DFT results

HfZrTiGeO8 (space group Pmmm); PBE; bulk modulus K: 204 GPa
Fe4Te7S (space group R3); PET-OMat-S (machine-learned potential); bulk modulus K: 103 GPa
Mo3S4SeTe (space group Cm); PET-OMat-S+D3(BJ) (machine-learned potential); bulk modulus K: 58 GPa
Ti4CN3 (space group Pmmm); GFN1-xTB (tight binding); bulk modulus K: 245 GPa
Fe7WNi2 (space group Amm2); EAM (force field) (remark: doubtful: it relaxed to a cell whose proportions differ from the given one's by over 8%); bulk modulus K: 170 GPa
rock-salt SrTe (space group Fm-3m); PBEsol; bulk modulus K: 36 GPa; vs experiment: bulk modulus 40 GPa (powder, high-pressure X-ray diffraction)
ordered InP0.5Sb0.5 (space group P3m1); PBE; bulk modulus K: 45 GPa
zincblende CdTe; PET-OMAD-S (machine-learned potential); bulk modulus K: 41 GPa; vs experiment: bulk modulus 42.1 GPa
ordered Sn0.5Si0.25Ge0.25O2 (space group C2); SevenNet-0 (machine-learned potential); bulk modulus K: 10 GPa
ZrS3 (space group P21/m); PBE+D3(BJ); bulk modulus K: 43 GPa
diamond-cubic Ge (space group Fd-3m); PBEsol; bulk modulus K: 68 GPa; vs experiment: bulk modulus 75 GPa (4-coordinated)
Na2AgAl3O6 (space group C2/m); PBEsol; bulk modulus K: 147 GPa
ordered Mg0.5Zn0.5Se (space group R3m); MACE-MPA-0 (machine-learned potential); bulk modulus K: 51 GPa
Ga4SbAs3 (space group P-43m); PET-OMat-S (machine-learned potential); bulk modulus K: 54 GPa
BaSrZrTiO6 (space group I-4); MACE-MPA-0+D3(BJ) (machine-learned potential); bulk modulus K: 160 GPa
NaLi3Ge8N12 (space group Cm); PET-OMat-S (machine-learned potential); bulk modulus K: 123 GPa
TiIn3O6 (space group R3); MACE-MPA-0 (machine-learned potential); bulk modulus K: 143 GPa
InGaC3N6 (space group R3c); PET-MAD-S 1.6 (machine-learned potential); bulk modulus K: 82 GPa
normal spinel Mg2SnO4; PBEsol; bulk modulus K: 152 GPa
MgZn3Cd2O6 (space group Cm); SevenNet-0 (machine-learned potential); bulk modulus K: 115 GPa
Y2SeTe2 (space group Amm2); PET-OMat-S (machine-learned potential); bulk modulus K: 44 GPa
AlGa5P2As4 (space group P1); GFN1-xTB (tight binding); bulk modulus K: 56 GPa
rh-In2O3; MACE-MPA-0 (machine-learned potential); bulk modulus K: 152 GPa; vs experiment: bulk modulus 215.1 GPa (hexagonal)
rock-salt ScN (space group Fm-3m); PBEsol; bulk modulus K: 214 GPa; vs experiment: bulk modulus 221 GPa (powder, synchrotron XRD in a diamond anvil cell to 53.9 GPa)
Fe2Co3Al (space group P4/mmm); PET-OMat-S (machine-learned potential); bulk modulus K: 170 GPa
CuAu-ordered Ga2AsP (space group P-4m2); PBE; bulk modulus K: 68 GPa
Hf2RuNi (space group P4/mmm); PBE; bulk modulus K: 172 GPa
MnCoB4 (space group Pmm2); PET-OMat-S (machine-learned potential); bulk modulus K: 276 GPa
SnPbGe2Si16 (space group Pm); MACE-MPA-0 (machine-learned potential); bulk modulus K: 75 GPa
Mg2CdHgTe4 (space group Cm); PET-OMat-S (machine-learned potential); bulk modulus K: 35 GPa
ThMn2Ge2 (space group I4/mmm); PBEsol; bulk modulus K: 145 GPa
Mg2TiSnO6 (space group R3); MACE-MPA-0 (machine-learned potential); bulk modulus K: 153 GPa